DFT results

Q: What does DFT-PBE give for Zn incorporated on the In sublattice (Zn_In) in ordered Sc0.75In0.25N (P4/mmm) (1 out of 4)?
A: The a is 3.197 Å, the unit-cell parameter c is 9.190 Å, the doped-site bond distance d_avg, averaged over the 6 nearest neighbours is 2.284 Å and the change in average atomic volume is -1.297 %.

Q: What does DFT-PBEsol give for Cd incorporated on the Ga sublattice (Cd_Ga) in GaBP2 (R3m) (14.3% Cd doping)?
A: The a is 3.491 Å, the unit-cell parameter c is 17.89 Å, the doped-site bond distance d_avg, averaged over the 4 nearest neighbours is 2.397 Å and the change in average atomic volume is 0.760 %.

Q: What does DFT (r2SCAN) give for Bi incorporated on the Pb sublattice (Bi_Pb) in SnPbS2 (P4/mmm) (1 out of 8)?
A: The a is 4.169 Å, the unit-cell parameter c is 5.895 Å, the doped-site bond distance d_avg, averaged over the 6 nearest neighbours is 2.879 Å and the change in average atomic volume is -0.299 %.

Task: estimate the PBE+D3(BJ) result for I incorporated on the Se sublattice (I_Se) (site 1 of 4) in ordered W0.75Mo0.25Se2 (P-6m2) (1 out of 24).
Answer: a 3.281 Å, unit-cell parameter c 25.73 Å, doped-site bond distance d_avg, averaged over the 3 nearest neighbours 2.774 Å and change in average atomic volume 1.108 %

Task: estimate the r2SCAN+D3(BJ) result for S incorporated on the Se sublattice (S_Se) in 1T-TiSe2 (1 out of 18).
Answer: a 3.528 Å, unit-cell parameter c 6.027 Å, doped-site bond distance d_avg, averaged over the 3 nearest neighbours 2.414 Å and change in average atomic volume -0.638 %

Q: What does DFT-PBEsol give for Ba2SrPt3Sb3 (R32)?
A: The a is 7.846 Å, the unit-cell parameter c is 14.19 Å, the density is 8.643 g/cc, the nearest-neighbor distance averaged over all atoms is 2.907 Å and the minimum nearest-neighbour distance is 2.604 Å.

Task: estimate the DFT-PBE result for LaScAl2O6 (Imm2).
Answer: a 5.347 Å, b-axis lattice constant 7.487 Å and unit-cell parameter c 5.260 Å

Q: What does DFT (r2SCAN) give for Y substituting for Hf in HfB2 (P-3m1) (1 in 18)?
A: The a is 3.144 Å, the unit-cell parameter c is 3.499 Å, the doped-site bond distance d_avg, averaged over the 12 nearest neighbours is 2.552 Å and the change in average atomic volume is 1.072 %.

Task: estimate the DFT (r2SCAN) result for ThAg2 (P6/mmm).
Answer: a 4.872 Å, unit-cell parameter c 3.339 Å, density 10.83 g/cc, nearest-neighbor distance averaged over all atoms 2.965 Å and minimum nearest-neighbour distance 2.813 Å
Experimentally, it has a = 4.837, c = 3.354 Å (diffraction).

Q: What does DFT (r2SCAN) give for Ga incorporated on the Zn sublattice (Ga_Zn) (site 1 of 3) in CdHgZn3S5 (R3m) (11.1% Ga doping)?
A: The a is 3.952 Å, the unit-cell parameter c is 49.39 Å, the doped-site bond distance d_avg, averaged over the 4 nearest neighbours is 2.362 Å and the change in average atomic volume is 1.728 %.

Task: estimate the DFT-PBEsol result for a sheet of TaS2.
Answer: a 3.331 Å and thickness d from the bottommost to the topmost atom 3.069 Å

Q: What does DFT-PBEsol give for I incorporated on the Se sublattice (I_Se) (site 7 of 7) in BaGa4Se7 (Pc) (1 out of 14)?
A: The a is 7.861 Å, the b-axis lattice constant is 6.481 Å, the unit-cell parameter c is 15.03 Å, the doped-site bond distance d_avg, averaged over the 3 nearest neighbours is 2.821 Å and the change in average atomic volume is 3.867 %.

Q: What does DFT-PBE give for Ga incorporated on the Al sublattice (Ga_Al) in NiCuAl2 (P4/mmm) (12.5% Ga doping)?
A: The a is 2.919 Å, the unit-cell parameter c is 5.970 Å, the doped-site bond distance d_avg, averaged over the 14 nearest neighbours is 2.725 Å and the change in average atomic volume is 0.292 %.

Q: What does DFT-PBEsol give for GeSiC (P3m1)?
A: The a is 3.304 Å, the unit-cell parameter c is 8.743 Å, the density is 4.529 g/cc, the nearest-neighbor distance averaged over all atoms is 2.004 Å and the minimum nearest-neighbour distance is 1.879 Å.

Q: What does DFT-PBE give for Sc incorporated on the Ti sublattice (Sc_Ti) in Ba2ZrTiO6 (Fm-3m) (1 out of 4)?
A: The a is 8.313 Å, the doped-site bond distance d_avg, averaged over the 6 nearest neighbours is 2.103 Å and the change in average atomic volume is 1.897 %.

Q: What does DFT-PBE give for MoCoSi (F-43m)?
A: The a is 5.546 Å, the density is 7.124 g/cc, the nearest-neighbor distance averaged over all atoms is 2.402 Å and the minimum nearest-neighbour distance is 2.402 Å.

Task: estimate the DFT-PBEsol result for Cr (Im-3m).
Answer: a 2.815 Å
As measured, Cr (Im-3m) has a = 2.885 Å (annealed, X-ray diffraction).

Q: What does DFT-PBE give for Sn incorporated on the As sublattice (Sn_As) (next to 3 Al and 1 Ga) in CuPt-ordered Ga0.5Al0.5As (R3m) (1 out of 14)?
A: The a is 4.089 Å, the unit-cell parameter c is 20.12 Å, the doped-site bond distance d_avg, averaged over the 4 nearest neighbours is 2.624 Å and the change in average atomic volume is 2.091 %.

Task: estimate the DFT-PBEsol result for C incorporated on the N sublattice (C_N) (site 5 of 6) in ordered In0.5Al0.5N (P3m1) (5.56% C doping).
Answer: a 3.314 Å, unit-cell parameter c 16.39 Å, doped-site bond distance d_avg, averaged over the 4 nearest neighbours 2.069 Å and change in average atomic volume 0.508 %

Task: estimate the DFT-PBE result for In2AlSbAs2 (P3m1).
Answer: a 4.362 Å, unit-cell parameter c 10.73 Å, density 4.963 g/cc, nearest-neighbor distance averaged over all atoms 2.613 Å and minimum nearest-neighbour distance 2.478 Å

Task: estimate the DFT-PBE result for ω-Zr.
Answer: a 5.044 Å, unit-cell parameter c 3.149 Å, density 6.550 g/cc, nearest-neighbor distance averaged over all atoms 2.991 Å and minimum nearest-neighbour distance 2.912 Å
In the lab, Zr (P6/mmm) shows a = 5.036, c = 3.109 Å (ω, 298 K, metastable, recovered from high pressure) and a density of 6.59 g/cm³ (ω).

Task: estimate the DFT-PBEsol result for Mn incorporated on the Al sublattice (Mn_Al) (site 1 of 3) in ordered Ga0.625Al0.375N (P3m1) (16.7% Mn doping).
Answer: a 3.156 Å, unit-cell parameter c 20.55 Å, doped-site bond distance d_avg, averaged over the 4 nearest neighbours 1.954 Å and change in average atomic volume 0.488 %

Q: What does DFT-PBE give for Pb incorporated on the In sublattice (Pb_In) in InGaS3 (R3c) (1 out of 6)?
A: The a is 6.483 Å, the unit-cell parameter c is 17.39 Å, the doped-site bond distance d_avg, averaged over the 6 nearest neighbours is 2.800 Å and the change in average atomic volume is 1.767 %.

Q: What does DFT-PBEsol give for C incorporated on the N sublattice (C_N) in InN (doped with 5.56% carbon and biaxially strained by -1.5% in the (0001) plane)?
A: The a is 3.478 Å, the unit-cell parameter c is 5.821 Å, the doped-site bond distance d_avg, averaged over the 4 nearest neighbours is 2.150 Å and the change in average atomic volume is 0.486 %.